Calculated properties

Crystal	Symmetry	measured	Theory	Volume [Å^3/atom]
Ge2RuI6	C2/m	-	r2SCAN+rVV10	33.9
RbK5S3	Imm2, orthorhombic	-	r2SCAN+rVV10	34.0
Ca2AgO3	Immm	-	r2SCAN	13.7
Si4As2S11	Amm2, orthorhombic	-	r2SCAN	29.8
EuIr4Si3	P4/mmm, tetragonal	-	PBE	16.4
NbB3C3	Pm-3n, cubic	-	PBE	7.6
Cs2NaGdCl6 double perovskite	-	-	r2SCAN	31.5
ScTiSiP	Pmmn	-	r2SCAN	16.8
Be4AlPS4	P21, monoclinic	-	PBE	15.8
ordered BaSe0.5S0.5	R-3m, rhombohedral	-	PBE	35.0
LiVO2	C2/m	-	r2SCAN	8.8
Li5Pd	P6322, hexagonal	-	r2SCAN	15.8
LaYFe2I	P3m1, trigonal	-	PBE	24.6
GdRuGe	Pnma	-	r2SCAN	18.9
ordered Ta0.5Nb0.5S	P-6m2, hexagonal	-	r2SCAN	15.5
β-LiSn	I41/amd, tetragonal	LiSn (P2/m): volume 20.53 Å³/atom (diffraction)	r2SCAN	21.2